Calculated properties

Formula & Symmetry & Case & Method & Remark & Result & measured \\
\hline
GePb$_{3}$C$_{3}$Sn & Pmm2, no. 25 & - & DFT (r2SCAN) & - & atomic volume 20.7 Å³/atom & - \\
HfTiS4 & I-4m2 & at 5 GPa & DFT (LDA) & doubtful & density of electronic states g(E) within roughly 0.2 eV on either side of the Fermi level 0.165 states/eV per atom & - \\
PtRu$_{7}$ & P4/mmm, no. 123 & - & PET-OMat-S (machine-learned potential) & without LO-TO splitting & ω$_{max}$(Γ) 192 cm^-1 & - \\
MnPtCoFe & Pmmm, no. 47 & - & SevenNet-0 (machine-learned potential) & not the ground state; without LO-TO splitting & ω$_{max}$(Γ) 227 cm^-1 & - \\
NbNa$_{3}$O$_{8}$ & I$\bar{4}$2m, no. 121 & +1% (001) biaxial strain & HSE06@PBE & - & calculated E$_{g}$^dir 5.097 eV & - \\
WTaC$_{2}$ & P4/mmm, no. 123 & -1.5% (001) biaxial strain & DFT-PBEsol & - & lowest zone-center optical phonon frequency (negative if imaginary) 113.0 cm^-1 & - \\
GaBNP & P3m1, no. 156 & at 5 GPa & DFT-PBE & - & atomic volume 11.7 Å³/atom & - \\
fcc Ti & - & - & SCAN & - & atomic volume 17.3 Å³/atom & Ti (P63/mmc): volume = 17.64 Å³/atom (diffraction) \\
Mn$_{2}$SrBa$_{2}$O$_{7}$ & I4/mmm, no. 139 & - & PBE+U & - & ΔE$_{f}$ -2.55 eV atom⁻¹ & - \\
WNbO4 & Cmmm & -1.5% uniaxial strain along [010] & DFT (LDA) & - & density of electronic states g(E) within roughly 0.2 eV on either side of the Fermi level 0.479 states/eV per atom; energy difference ΔE with respect to the unstrained lattice 4.592 meV/atom; uniaxial stress (+ tensile, − compressive) -8.379 GPa & - \\
Nb$_{3}$TaS$_{8}$ & P2/m, no. 10 & - & DFT-PBE & - & atomic volume 19.7 Å³/atom & - \\
Cd$_{2}$BeTe$_{3}$ & P3m1, no. 156 & - & PET-OMat-S (machine-learned potential) & - & atomic volume 31.6 Å³/atom & - \\
PtPdSi2 & Pmn21 & +3% uniaxial strain along [010] & DFT-PBE & - & density of electronic states g(E) within roughly 0.2 eV on either side of the Fermi level 0.247 states/eV per atom & - \\
Cd$_{2}$SeTe & P$\bar{4}$m2, no. 115 & - & DFT-PBEsol & - & modulus of rigidity (Hill average) 14.53 GPa; polycrystalline Young's modulus (Hill) 39.46 GPa; energy difference ΔE with respect to the P3m1 phase -5.36 meV/atom; ν$_{H}$ 0.358; polycrystalline longitudinal sound velocity 3.381 km/s & - \\
Pb5SSeTe3 & I4mm, No. 107 & - & GFN1-xTB (tight binding) & - & atomic volume 28.1 Å³/atom & - \\
monoclinic NaOH & P21/m & +2.25% biaxial strain in the (010) plane & DFT-PBEsol & - & electron band mass 0.47 m_e & - \\
Al2NP & P3m1 & - & PET-OMat-S (machine-learned potential) & - & modulus of rigidity (Hill average) 48.37 GPa; polycrystalline Young's modulus (Hill) 125.8 GPa; elastic stiffness coefficient c$_{11}$ 161.4 GPa; elastic stiffness coefficient c$_{12}$ 59.49 GPa; elastic stiffness coefficient c$_{13}$ 76.09 GPa; elastic stiffness coefficient c$_{33}$ 215.6 GPa & - \\
Fe$_{3}$Zr$_{3}$Ge$_{2}$Si$_{10}$ & P2, no. 3 & - & DFT-PBE & - & atomic volume 14.7 Å³/atom & - \\
Ti$_{3}$ZrO$_{8}$ & P2, no. 3 & at 5 GPa & AM05 & - & atomic volume 10.4 Å³/atom & - \\
MoP & P$\bar{6}$m2, no. 187 & -2.4% (0001) biaxial strain & WC & - & density of electronic states g(E) within roughly 0.2 eV on either side of the Fermi level 0.349 states/eV per atom; ⟨v$_{F}$⟩ 6.843 10⁵ m/s; energy difference ΔE with respect to the unstrained lattice 20.12 meV/atom; direction-averaged in-plane stress σ$_{ip}$ (positive for tension) -9.823 GPa & - \\
Mo$_{2}$WN$_{3}$ & C2/m, no. 12 & C2/m chemical order, 33% hetero-pairs & DFT (r2SCAN) & - & density of electronic states g(E) within roughly 0.4 eV on either side of the Fermi level 0.445 states/eV per atom & - \\
Ru$_{2}$TiSr$_{3}$O$_{9}$ & Cmmm, no. 65 & uniaxially strained by +2.25% along [100], zero transverse strain & DFT-PBE & - & calculated band gap 0.00 eV & - \\
NbTiO$_{4}$ & I$\bar{4}$m2, no. 119 & - & DFT-PBEsol & doubtful: it includes the strain energy of another functional's geometry & ΔE$_{f}$ -2.88 eV atom⁻¹ & - \\
Al$_{2}$GaPAs$_{2}$ & I$\bar{4}$m2, no. 119 & at 2 GPa & PBE+D3 & - & calculated band gap 1.39 eV & - \\
NaCl-type BiSc & - & - & DFT-PBE & without LO-TO splitting & ω$_{max}$(Γ) 181 cm^-1 & - \\
CoMnSr$_{2}$O$_{6}$ & Fm$\bar{3}$m, no. 225 & -1.6% uniaxial deformation along [110] & DFT-PBE & - & density of electronic states g(E) within roughly 0.2 eV on either side of the Fermi level 0.752 states/eV per atom; spin polarization P close to the Fermi level -14.22 %; largest on-site spin moment 2.741 μ_B; energy difference ΔE with respect to the unstrained lattice 2.199 meV/atom; uniaxial stress (+ tensile, − compressive) -3.618 GPa & - \\
rutile TiO$_{2}$ & - & at 4.5 GPa & PBE0 & - & calculated E$_{g}$^dir 4.103 eV & TiO2 (rutile, P42/mnm) at ambient pressure: smallest direct gap = 3.2 eV \\
AuFe$_{3}$ & Pm$\bar{3}$m, no. 221 & - & revPBE & - & ΔE$_{f}$ 0.11 eV atom⁻¹ & - \\
Si$_{3}$Ge$_{5}$ & P$\bar{4}$3m, no. 215 & - & GFN1-xTB (tight binding) & - & H$_{V}$ (empirical estimate) 5.655 GPa; polycrystalline longitudinal sound velocity 5.593 km/s; aggregate shear-wave velocity V$_{S}$ 3.073 km/s; elastic Debye temperature θ$_{D}$ 356.5 K & - \\
NiCo$_{2}$Pt$_{3}$ & Cmmm, no. 65 & - & PET-OMat-S (machine-learned potential) & - & lowest zone-center optical phonon frequency (negative if imaginary) 90.99 cm^-1 & - \\
AlSc$_{2}$N$_{3}$ & C2/m, no. 12 & C2/m chemical order, 39% hetero-pairs & PET-OMAD-S+D3(BJ) (machine-learned potential) & - & configurational energy relative to the ordered C2/m structure containing 44% unlike pairs 6.444 meV/atom & - \\
γ-CuBr & F$\bar{4}$3m, no. 216 & -0.8% uniaxial deformation along [110] & GFN1-xTB (tight binding) & without LO-TO splitting & ω$_{max}$(Γ) 170 cm^-1 & unstrained CuBr (F-43m): highest zone-centre phonon = 135 cm⁻¹ (77 K, inelastic neutron scattering) \\